First-principles data

MgPbSe2 (P4/mmm) by DFT-PBEsol => E_f -0.78 eV/atom
Sb2Ga3As5 (Imm2) by revTPSS => mh* (harmonic average over directions) 0.377 m_e
Ir3Ru (Pm-3m), using the FeIr3 cell parameters by PET-OMat-S (machine-learned potential) => bulk modulus B0 384 GPa; vs measured: unstrained Ir0.75Ru0.25 (alloy, Fm-3m): bulk modulus = 332 GPa (X-ray diffraction in a diamond anvil cell)
FeTa7 (I4/mmm) by DFT-r2SCAN => density of states within about 0.2 eV of the Fermi energy 0.849 states/eV per atom